DFT results

Within PW91, FeNiGe (P63/mmc) (remark: not the ground state) is found to have a density of states within about 0.2 eV of the Fermi level of 1.041 states/eV per atom, a spin polarisation near the Fermi level of -52.86 % and a largest spin moment on one atom of 2.103 μB. Within LDA, Li2SrGa2 (I4/mmm) (+1% biaxial strain in the (001) plane) is found to have a density of states within about 0.2 eV of the Fermi level of 0.316 states/eV per atom. fluorite-type PtIn2 was studied in LDA, where its density of states within about 0.2 eV of the Fermi level equals 0.369 states/eV per atom and its mean Fermi velocity equals 11.62 10⁵ m/s. Within r²SCAN, Hg2AuBi (F-43m) is found to have a density of states within about 0.2 eV of the Fermi level of 0.521 states/eV per atom and a mean Fermi velocity of 8.139 10⁵ m/s. Within r2SCAN+D3(BJ), Hf2 Se4 Sn1 Te2 (P3m1) is found to have a density of states within about 0.2 eV of the Fermi level of 0.119 states/eV per atom. Au1 Cu1 Sn8 (C222) (-2% uniaxial strain along [100]) was studied in PBEsol, where its density of states within about 0.2 eV of the Fermi level equals 0.434 states/eV per atom, its energy relative to the unstrained cell equals 1.577 meV/atom and its uniaxial stress, positive in tension equals -1.167 GPa. Within PBE, C3 Si2 Sn3 (Amm2) (at 9 GPa) is found to have a density of states within about 0.2 eV of the Fermi level of 0.383 states/eV per atom. Pt2Ni2SiGe3 (Pm) was studied in WC, where its density of states within about 0.2 eV of the Fermi level equals 0.315 states/eV per atom. HfTiSi4 (Amm2) was studied in PBE, where its density of states within about 0.2 eV of the Fermi level equals 0.232 states/eV per atom. Cu3 In1 (Pm-3m) was studied in WC+SOC, where its density of states within about 0.2 eV of the Fermi level equals 0.290 states/eV per atom and its mean Fermi velocity equals 11.46 10⁵ m/s. Within LAK, Ag3 Au1 Sn4 (P2/m) (on the lattice of AuCu3Sn4) is found to have a density of states within about 0.2 eV of the Fermi level of 0.256 states/eV per atom. TaCrN2 (Imm2) was studied in SCAN, where its density of states within about 0.2 eV of the Fermi level equals 0.519 states/eV per atom and its mean Fermi velocity equals 2.739 10⁵ m/s. Within PBE, TaNbRu2 (P4/mmm) (+3% biaxial strain in the (100) plane, other dimensions held) is found to have a density of states within about 0.2 eV of the Fermi level of 0.877 states/eV per atom. Within PBEsol, WMoN2 (P-3m1) (+1% biaxial strain in the (0001) plane) is found to have a density of states within about 0.2 eV of the Fermi level of 0.431 states/eV per atom, a mean Fermi velocity of 7.385 10⁵ m/s, an energy relative to the unstrained cell of 4.156 meV/atom and a mean in-plane stress, positive in tension of 6.696 GPa. Within r2SCAN+rVV10, Ti2SiTe6 (C2/m) (+1% biaxial strain in the (001) plane) is found to have a density of states within about 0.2 eV of the Fermi level of 0.396 states/eV per atom. Ti2CSn MAX phase (+1.6% biaxial strain in the (0001) plane, other dimensions held) was studied in PBE, where its density of states within about 0.2 eV of the Fermi level equals 0.468 states/eV per atom. C1 Ge1 Pb1 Sn1 (P3m1) (at 1 GPa) was studied in rev-vdW-DF2, where its density of states within about 0.2 eV of the Fermi level equals 0.304 states/eV per atom. Within LDA, In2Fe2CSe (P4mm) (-1.6% biaxial strain in the (001) plane) is found to have a density of states within about 0.2 eV of the Fermi level of 0.524 states/eV per atom. NbC (columbium carbide) (P-6m2) (on the lattice of NbN) was studied in PBE, where its density of states within about 0.2 eV of the Fermi level equals 0.743 states/eV per atom and its mean Fermi velocity equals 3.987 10⁵ m/s. Within r2SCAN+rVV10, HfZrSiGe (Pm) is found to have a density of states within about 0.2 eV of the Fermi level of 0.291 states/eV per atom. Within r²SCAN, Hf1 O6 Ru1 Sr2 (C2/m) is found to have a density of states within about 0.2 eV of the Fermi level of 0.277 states/eV per atom, a spin polarisation near the Fermi level of -100 % and a largest spin moment on one atom of 1.456 μB. B2 PdAl (at 5 GPa) was studied in PBEsol, where its density of states within about 0.2 eV of the Fermi level equals 0.315 states/eV per atom and its mean Fermi velocity equals 9.819 10⁵ m/s. MnAu2 (I4/mmm) was studied in PBE, where its density of states within about 0.2 eV of the Fermi level equals 0.310 states/eV per atom, its mean Fermi velocity equals 8.138 10⁵ m/s, its spin polarisation near the Fermi level equals -0.92 % and its largest spin moment on one atom equals 3.838 μB. In the lab, it shows an ordered moment of 3.6 μB (powder, for Mn, 0 K, neutron diffraction). Within LAK, TcN (Pm-3m) is found to have a density of states within about 0.2 eV of the Fermi level of 0.651 states/eV per atom. Within GFN1-xTB (tight binding), S2 Se2 Ti1 W1 (P3m1) (at 6 GPa) is found to have a density of states within about 0.2 eV of the Fermi level of 0.576 states/eV per atom. Nb3 W1 (P4/mmm) (-0.8% biaxial strain in the (100) plane) was studied in PBEsol, where its density of states within about 0.2 eV of the Fermi level equals 1.070 states/eV per atom, its energy relative to the unstrained cell equals 1.140 meV/atom and its mean in-plane stress, positive in tension equals -1.473 GPa. Within PBE, Nb3 W3 Zn4 (Amm2) (-1.2% biaxial strain in the (010) plane) is found to have a density of states within about 0.2 eV of the Fermi level of 0.398 states/eV per atom, an energy relative to the unstrained cell of 5.467 meV/atom and a mean in-plane stress, positive in tension of -4.437 GPa. Within r²SCAN, Mo3 N4 Nb1 (P2/m) is found to have a density of states within about 0.2 eV of the Fermi level of 0.469 states/eV per atom. MoSiC2 (P-4m2) was studied in WC, where its density of states within about 0.2 eV of the Fermi level equals 0.669 states/eV per atom and its mean Fermi velocity equals 3.913 10⁵ m/s. Within LDA (VWN), Au2 In1 Sn1 (F-43m) (on the lattice of AgAu2Sn) is found to have a density of states within about 0.2 eV of the Fermi level of 0.452 states/eV per atom and a mean Fermi velocity of 11.35 10⁵ m/s. antiperovskite Sc3InN (Pm-3m) was studied in r²SCAN, where its density of states within about 0.2 eV of the Fermi level equals 0.475 states/eV per atom. Within rev-vdW-DF2, Al1 Tl1 (Cmmm) is found to have a density of states within about 0.2 eV of the Fermi level of 0.444 states/eV per atom and a mean Fermi velocity of 13.55 10⁵ m/s.